Simulation summary

Mn₂NAs [P-6m2] was studied in GGA-PBEsol, where its net magnetization equals 0.49 μB per atom.

gamma′-PdFe₃N (on the lattice of Fe3NiN) was studied in GGA-PBE, where its net magnetization equals 1.57 μB per atom.

CuGaCr2Se6 [R3] (+1% uniaxial strain along [0001]) was studied in DFT-LDA, where its net magnetization equals 0.43 μB per atom.

Within rSCAN, Ga₂Mn₆CN [P4/mmm] is found to have a net magnetization of 1.72 μB per atom.

Within DFT-LDA, Sn₃Eu [P4/mmm] is found to have a net magnetization of 0.00 μB per atom.

Within GGA-PBEsol, rhombohedral CrLaO₃ (+1.5% uniaxial strain along [0001], other dimensions held) is found to have a net magnetization of 0.00 μB per atom.

Within revTPSS, Sn₂Mn₃Sc₃ [P-6m2] is found to have a net magnetization of 1.10 μB per atom.

Within GGA-PBE, Co₅IrMoTa [Amm2] (+3% biaxial strain in the (001) plane) is found to have a net magnetization of 0.28 μB per atom.

Within GGA-PBE, Co₃Ta₂P [P6₃/mmc] is found to have a net magnetization of 0.00 μB per atom.

Within vdW-DF-C09, VLaNaO₄ [I4mm] is found to have a net magnetization of 0.11 μB per atom.

Experiment gives CrBiO3 (C2/c) at ambient pressure a saturation moment per atom of 0.01 μB (in a saturating field, approximate weak net moment of antiferromagnet, below 120 K). CrBiO₃ [P4mm] (at 6 GPa) was studied in GGA-PBE, where its net magnetization equals 0.60 μB per atom.

CdCu₂SiO₄ [P-3m1] was studied in GGA-PBEsol, where its net magnetization equals 0.00 μB per atom.

Within DFT-LDA, TaFePb₂O₆ [P4/mmm] (remark: not the ground state) is found to have a net magnetization of 0.32 μB per atom.

Within GGA-PBE, CoNiAl2 [P4/mmm] is found to have a net magnetization of 0.14 μB per atom.

MnCoNi [P3m1] was studied in GGA-PBE, where its net magnetization equals 1.34 μB per atom.

VFe3N [P4/mmm] (-0.5% biaxial strain in the (110) plane) was studied in GGA-PBEsol (remark: doubtful), where its net magnetization equals 0.72 μB per atom.

Mn₂SSe [P-6m2] (at 20 GPa) was studied in GGA-PBEsol, where its net magnetization equals 0.00 μB per atom.

Within PBE+U, NiTlO₂F₂ [P2₁/m] is found to have a net magnetization of 0.17 μB per atom.

Within r²SCAN, Ir₃Co [Pmmm] is found to have a net magnetization of 0.47 μB per atom.

RuMnS4 [Cmmm] was studied in DFT-LDA (remark: not the ground state), where its net magnetization equals 0.20 μB per atom.

Within DFT-LDA, Ni₂FeGe [P4/mmm] (+1% biaxial strain in the (001) plane) (remark: not the ground state) is found to have a net magnetization of 0.58 μB per atom.

As measured, Fe0.5Ni0.5 (alloy, Fm-3m) at ambient pressure has a saturation moment per atom of 1.65 μB (magnetisation). Within GGA-PBEsol, L10 FeNi [P4/mmm] (at 1.5 GPa) is found to have a net magnetization of 1.56 μB per atom.

Within GGA-PBE, CuCr₃N [P-4m2] (on the lattice of Cr3AgN) is found to have a net magnetization of 0.00 μB per atom.

Sn₆Mn₆Y [P6/mmm] was studied in WC, where its net magnetization equals 1.00 μB per atom.